Simulation summary

Crystal  Space group  Case  Functional  Remark  Highest-frequency Γ mode without LO–TO splitting [cm⁻¹]  expt.
HfTaC₂  P3̄m1, no. 164  -  r²SCAN  without LO-TO splitting  656  -
NiAs-type NiTe  P6₃/mmc, no. 194  -  GGA-PBEsol  without LO-TO splitting  215  -
VZrTiN3  I4mm  -  PET-OMAD-S (machine-learned potential)  without LO-TO splitting  652  -
RuCoNiAl₃  P4mm, no. 99  -  r²SCAN  without LO-TO splitting  407  -
HfTaNbN₃  I4mm, no. 107  -  MACE-MPA-0 (machine-learned potential)  without LO-TO splitting  561  -
InBN₂  P4̄m2, no. 115  ε_biax = -2% in the (001) plane  GGA-PBEsol  without LO-TO splitting  906  -
AlB2-type YB₂  -  (101̄0) plane strained biaxially by +1.5%, remaining dimensions unchanged  GGA-PBEsol  without LO-TO splitting  622  -
SiC  P6̄m2, no. 187  ε_biax = -1% in the (0001) plane  LDA  without LO-TO splitting  1060  unstrained SiC (3-layer polytype, F-43m): highest zone-centre phonon = 795 cm⁻¹ (Raman)
cubic ZrC  -  (001) plane strained biaxially by +3%, remaining dimensions unchanged  GGA-PBEsol  without LO-TO splitting  444  unstrained ZrC (Fm-3m): zone-centre TO phonon = 13 THz (zone-centre optical mode, TO and LO not distinguished)
C15 ScAl₂  -  -  PET-OMAD-S (machine-learned potential)  without LO-TO splitting  467  -
zinc-blende BP  -  ε_biax = +1.2% in the (001) plane  GGA-PBEsol  without LO-TO splitting  798  unstrained BP (zinc blende, F-43m): highest zone-centre phonon = 794 cm⁻¹ (300 K, Raman scattering)
β′-MgAg  -  at p = 15 GPa  r²SCAN  without LO-TO splitting  268  -
LaVBN  P4/nmm, no. 129  -  PET-OMat-S (machine-learned potential)  without LO-TO splitting  962  -
O3-LiCoO₂  -  at p = 5 GPa  GGA-PBEsol  without LO-TO splitting  603  LiCoO2 (rhombohedral layered, R-3m) at ambient pressure: highest zone-centre phonon = 595 cm⁻¹ (Raman spectroscopy)
ScInN₂  R3̄m, no. 166  -  MACE-MPA-0 (machine-learned potential)  without LO-TO splitting  495  -
zinc-blende BeSe  F4̄3m, no. 216  at p = 3 GPa  GGA-PBEsol  without LO-TO splitting  536  BeSe (F-43m): highest zone-centre phonon = 501 cm⁻¹ (film, Raman scattering)
Cu₂MoRu  P4/mmm, no. 123  -  GGA-PBEsol  without LO-TO splitting  259  -
GaB₂N₂P  P3m1, no. 156  -  PET-OMat-S (machine-learned potential)  without LO-TO splitting  1079  -
cubic BN  -  at p = 10 GPa  PET-OMAD-S (machine-learned potential)  without LO-TO splitting  1060  BN (zinc blende (cubic), F-43m) at ambient pressure: highest zone-centre phonon = 1056 cm⁻¹ (Raman scattering)
Ba₂N  R3̄m, no. 166  (0001) plane strained biaxially by +3%, remaining dimensions unchanged  optB88-vdW  without LO-TO splitting  300  -
MoCu2Al  F-43m  -  MACE-MPA-0 (machine-learned potential)  without LO-TO splitting  312  -
RuNiSi2  P4/mmm  -  GGA-PBEsol  without LO-TO splitting  448  -
ZnCS3  R-3c  -  MACE-MPA-0+D3(BJ) (machine-learned potential)  without LO-TO splitting  874  -
omega-phase Ti  -  -  r²SCAN  without LO-TO splitting  237  -
In₂GaN₃  I4/mmm, no. 139  -  GGA-PBEsol  without LO-TO splitting  625  -
In₂AlP₂As  I4̄m2, no. 119  -  PET-OMAD-S (machine-learned potential)  without LO-TO splitting  393  -
AlB2-type NbB₂  P6/mmm, no. 191  -  PET-MAD-S 1.6 (machine-learned potential)  without LO-TO splitting  759  -
W₃Ni  Pm3̄m, no. 221  -  r²SCAN  without LO-TO splitting  228  -
Cu₃Sb  Fm3̄m, no. 225  -  GGA-PBEsol  without LO-TO splitting  152  -
PtS  P42/mmc  at 7.5 GPa  GGA-PBEsol  without LO-TO splitting  507  -
TaWCo₆  P6̄m2, no. 187  -  r²SCAN  without LO-TO splitting  314  -
CaHg₂  P6/mmm, no. 191  -  GGA-PBEsol  without LO-TO splitting  128  -